First-principles data

Formula, Symmetry, System, measured, Theory, Average volume per atom [Å³/atom]
Pt3Ge, "I4/mcm, #140", at 3 GPa, -, GGA-PBEsol, 15
MnIrCoSn, "F-43m, #216", -, -, CHGNet 0.3.0 (machine-learned potential), 15
Sc10MnRu, "P-1, #2", -, -, MACE-MPA-0 (machine-learned potential), 22
Cu7Au, "P-6m2, #187", -, -, EAM (force field), 13
Mg2Pt2Ga3, C2/m, -, -, PET-OMat-S (machine-learned potential), 18
BePb4S3Se2, "I4/mmm, #139", -, -, HSE, 27
HfSn4Se7Te3, P3m1, -, -, rev-vdW-DF2, 28
C6H10N22O4, "P-1, #2", at 1.5 GPa, "C6H10N22O4 (P-1) at ambient pressure: volume 10.11 Å³/atom (173 K, diffraction)", LDA, 8
dizinc stannate (Zn2SnO4), "I-42d, #122", at 2.5 GPa, -, HSE, 13
PuGe3, P4/mmm, -, -, MACE-MPA-0 (machine-learned potential), 20
metallic silver (Ag), "Im-3m, #229", at 5 GPa, Ag (Fm-3m) at ambient pressure: volume 16.87 Å³/atom (diffraction), r²SCAN-L, 17
Cr2W5, "C2/m, #12", -2.4% biaxial strain in the (010) plane, -, r²SCAN, 14
Fe2Si8As3P5, "P1, #1", P1 order with 42% unlike pairs, -, PET-OMat-S (machine-learned potential), 17
Hf4NbFe5, "P4/mmm, #123", no spin, -, GGA-PBEsol, 15
Rh21CoPt2, "Immm, #71", -, -, GGA-PBEsol, 14
Nb9AsO25, "P4/n, #85", -1.5% uniaxial strain along [110], -, r²SCAN+rVV10, 13
AlB5N6, P3m1, -, -, GGA-PBEsol, 7
Mg5SSe4, "Immm, #71", -, -, MS2, 20
CdWN2, P63/mmc, -, -, r²SCAN, 11
BaAl2TiO6, "P21/c, #14", at 2.5 GPa, -, r²SCAN, 12
CoCu2, "P-3m1, #164", -, -, GGA-PBEsol, 11
Cs2UO2I4, "C2/m, #12", -, -, BEEF-vdW, 43
wurtzite-derived Mg2SbN3, -, -, -, HSE, 13
C9H7As3, "P-1, #2", at 1 GPa, -, r²SCAN+D3(BJ), 12
Ir2PtPd, "P4/mmm, #123", -, -, r²SCAN+rVV10, 14
TiCrP, "P-62m, #189", -, volume 12.96 Å³/atom (diffraction), r²SCAN, 13
BaSrPb, "P4/nmm, #129", -, -, SCAN, 43
Cs2Ag2ZrSe4, C222, C222 order with 50% unlike pairs, -, HSE, 32
AgAuPbO2, "C2/c, #15", -, -, r²SCAN, 18
trichromium silicide (Cr3Si), "Pm-3n, #223", +2% biaxial strain in the (001) plane, unstrained Cr3Si (Pm-3n): volume 11.81 Å³/atom (diffraction), SCAN, 11
Pb6SSeTe4, "Cm, #8", -2% biaxial strain in the (100) plane, -, r²SCAN, 32
Mg2AgAlS4, "I-4, #82", -, -, HSE, 22